First-principles data

According to GGA-PBEsol, Mg2CdHg4S7 [R3m] (+1.5% biaxial strain in the (0001) plane) has an average volume per atom of 24.8 Å3/atom.
According to GGA-PBEsol, zinc silver antimonide (ZnAgSb) [No. 129] has a N(E) within ~0.2 eV of EF of 0.333 states/eV per atom, a modulus of rigidity (Hill average) of 8.97 GPa, a Young's modulus (Voigt–Reuss–Hill average) of 25.89 GPa, a C11 of 101.8 GPa, a C12 of 41.87 GPa and a C13 of 76.46 GPa.
At the GGA-PBEsol level, AlTaO4 [F-43m] shows an average volume per atom of 23.8 Å3/atom. In the lab, AlTaO4 (C2/m) shows a volume of 11.73 Å³/atom (diffraction).
At the MACE-MPA-0 (machine-learned potential) level, Pb5S2Se3 [No. 139] shows an E_f of -0.56 eV/atom.
According to HISS, yttrium zirconium nitride (YZr2N3) [No. 164] has a computed energy band gap of 0.00 eV.
At the MACE-MPA-0+D3(BJ) (machine-learned potential) level, wolframite-type zinc tungstate shows an average volume per atom of 11.4 Å3/atom. In experiments on it, the volume is 11.07 Å³/atom (293 K, diffraction).
At the LAK level, ZnPb3S3Se [No. 160] (remark: doubtful: it includes the strain energy of another functional's geometry) shows an E_f of -0.63 eV/atom.
According to r2SCAN+SOC, BePb2Zn2Te5 [R3m] (remark: doubtful: it includes the strain energy of another functional's geometry) has an E_f of -0.35 eV/atom.
At the rSCAN level, Ru3Cu2Al5 intermetallic [No. 123] shows an average volume per atom of 13.2 Å3/atom.
According to HSE, NbGa intermetallic [No. 63] (remark: doubtful: it includes the strain energy of another functional's geometry) has an E_f of -0.43 eV/atom.
According to r2SCAN+rVV10, GaSnSe3 [P-31m] has a computed Eg (direct) of 0.683 eV.
According to GGA-PBEsol, In2TeS [No. 31] (under uniaxial strain of +1.2% in the [001] direction) has an a of 4.195 Å, a cell length b of 4.624 Å, a cell length c of 11.27 Å, a ρ of 5.916 g/cc, a ⟨dNN⟩ of 2.639 Å and a min. In–1NN distance of 2.555 Å.
At the HSE06+D3(BJ) level, HfSeTe [No. 164] shows a computed energy band gap of 0.00 eV.
According to r²SCAN, Ga4Al2P3As3 [P-4m2] (+4.5% uniaxial strain along [100], other dimensions held) has an E_strained − E_unstrained of 19.90 meV/atom and an axial stress under uniaxial loading (tensile positive) of 6.302 GPa.
At the r²SCAN level, CaSnF6 [Fm-3m] (at 4 GPa) shows an average volume per atom of 17.7 Å3/atom.
According to GGA-PBEsol, strontium copper phosphide (SrCu4P2) [No. 166] (lattice fixed to that of BaCu4P2) has a lowest zone-center optical phonon frequency (negative if imaginary) of 70.01 cm^-1.